DFT results

Sn$_{2}$NF [Pmn2$_{1}$], -3% [100] uniaxial strain, lateral dimensions fixed | DFT (LDA) | strain-induced change in total energy: 4.894 meV/atom | uniaxial normal stress (compression negative): -3.057 GPa
27R-SiC [R3m], uniaxially strained by -1.6% along [11-20] | DFT-PBEsol | mean atomic volume: 10.2 Å³ per atom; vs experiment: unstrained SiC (27-layer polytype, R3m): volume 10.34 Å³/atom (diffraction)
In$_{2}$Pd$_{3}$Co$_{3}$Sb$_{2}$ [Pmm2] | PET-OMat-S (machine-learned potential) | lowest zone-centre optic mode frequency (negative when imaginary): 34.61 1/cm
Ta6AgAl [Pm-3], +1.5% biaxial strain in the (001) plane, other dimensions held | PET-OMat-S (machine-learned potential) | strain-induced change in total energy: 10.01 meV/atom | direction-averaged in-plane stress σ$_{ip}$ (positive for tension): 5.764 GPa
SnZrMg$_{2}$O$_{6}$ [Fm-3m] | DFT-PBEsol (remark: without LO-TO splitting) | highest-frequency Γ mode without LO–TO splitting: 902 1/cm
Ti$_{2}$Si$_{3}$C$_{5}$ [P3m1] | DFT-PBE | calculated lowest direct band-gap energy E$_{dir}$: 1.239 eV
MoSnS$_{4}$, isolated sheet | optB88-vdW | work function Φ: 5.78 eV
NbMoSe2Te2 [P-6m2] | PBE+D3(BJ) | electronic density of states near the Fermi level (within about 0.2 eV): 0.813 states/eV per atom
Ti2TaCo3Ge3 [Amm2] | PET-OMat-S (machine-learned potential) | formation enthalpy: -0.52 eV per atom
HfNbTi2O8 [Cmm2], -1% uniaxial strain along [100] | MACE-MPA-0 (machine-learned potential) | strain-induced change in total energy: 1.088 meV/atom | uniaxial normal stress (compression negative): -2.993 GPa
ordered AlTe$_{0.25}$Se$_{0.5}$S$_{0.25}$ [P3m1] | HSE06@PBE | calculated lowest direct band-gap energy E$_{dir}$: 2.014 eV
VTiO$_{4}$ [Pc], -1.5% isotropic strain within the (010) plane | PW91 | electronic density of states near the Fermi level (within about 0.4 eV): 0.380 states/eV per atom | largest single-site spin moment (m$_{max}$): 0.897 Bohr magnetons
SnPb [I-4m2] | DFT (r2SCAN) | mean atomic volume: 30.0 Å³ per atom
ZnGaInO$_{4}$ [R3m], uniaxially strained by +1.5% along [0001] | DFT-PBEsol | strain-induced change in total energy: 1.256 meV/atom | uniaxial normal stress (compression negative): 2.690 GPa
CdHg$_{2}$Te$_{3}$ [P3m1] | MACE-MPA-0 (machine-learned potential) | K$_{0}$: 36 GPa
ZrZn$_{4}$Sb$_{2}$As$_{2}$ [P4/mmm], +1.5% isotropic strain within the (001) plane | DFT-PBE (remark: doubtful) | strain-induced change in total energy: 3.473 meV/atom